Computed values

Calculations on SrMgSi4 [P6/mmm] with MS1 yield a formation enthalpy of 0.07 eV/atom. With DFT (PBEsol), we obtain for AlB2-type CaSi2 [P6/mmm] a density of states within about 0.2 eV of the Fermi energy of 0.511 states/eV per atom and a ⟨v_F⟩ of 6.614 10⁵ m/s. Calculations on InFeVBr6 [P312, no. 149] with SevenNet-l3i5 (machine-learned potential) (remark: not the ground state) yield a compression modulus of 19 GPa. Calculations on NbMo2Ru [Ama2, no. 40] with DFT (PBEsol) (remark: without LO-TO splitting) yield a maximum zone-center phonon frequency (no LO-TO splitting) of 314 1/cm. Calculations on W3VC2N2 [R-3m, no. 166] (in the Ti3VC2N2 lattice) with HISS yield a computed band gap of 0.00 eV. Calculations on BaLaIn4 [P6/mmm, no. 191] with hybrid DFT (HSE06) (remark: doubtful: it relaxed to a cell whose proportions differ from the given one's by over 8%) yield an ω_max(Γ) of the simulation cell of 170.0 1/cm. Calculations on Mg2Cd2SeTe3 [Amm2, no. 38] with DFT (PBEsol) yield a formation enthalpy of -0.66 eV/atom. With hybrid DFT (HSE06), we obtain for RbLiGa2S4 [I-4] (+3% biaxial strain in the (100) plane) a lowest optical-branch frequency at the BZ center (negative for an imaginary mode) of -74.71 1/cm. With SOGGA, we obtain for BiTeF [P6_3mc, no. 186] (ε_biax = +2% in the (0001) plane) a computed band gap of 1.00 eV. With DFT (PBEsol), we obtain for BaMg2Sb2O8 [R-3, no. 148] a lowest optical-branch frequency at the BZ center (negative for an imaginary mode) of 43.19 1/cm, a one-third of the trace of the high-frequency dielectric tensor of 3.731, a mean long-wavelength refractive index of 1.931 and an extraordinary minus ordinary refractive index of -0.038. With DFT (PBEsol), we obtain for HfNbBN [R3m] a Debye temperature (elastic) of 565.6 K. With DFT (PBEsol), we obtain for gamma-yttrium disilicate a formation enthalpy of -3.30 eV/atom. With DFT (r2SCAN), we obtain for Ca4BaTe5 [I4/mmm, no. 139] (in the Ca4PbTe5 lattice) a total (electronic + ionic) dielectric constant of 11.9. With hybrid DFT (HSE06), we obtain for ScAgO2 [P6_3/mmc, no. 194] (P = 8 GPa) a computed band gap of 3.58 eV. Experiment gives ScAgO2 (R-3m) at ambient pressure an optical gap of 3.8 eV (powder, diffuse reflectance). Calculations on LiCaRuGa3 [R3m] (+1.5% biaxial strain in the (0001) plane) with hybrid DFT (HSE06) (remark: without LO-TO splitting) yield a maximum zone-center phonon frequency (no LO-TO splitting) of 369 1/cm. Calculations on NbVIr2O8 [Immm] with hybrid DFT (HSE06) yield a density of states within about 0.4 eV of the Fermi energy of 0.120 states/eV per atom and a highest spin moment of any atom of 1.060 Bohr magnetons.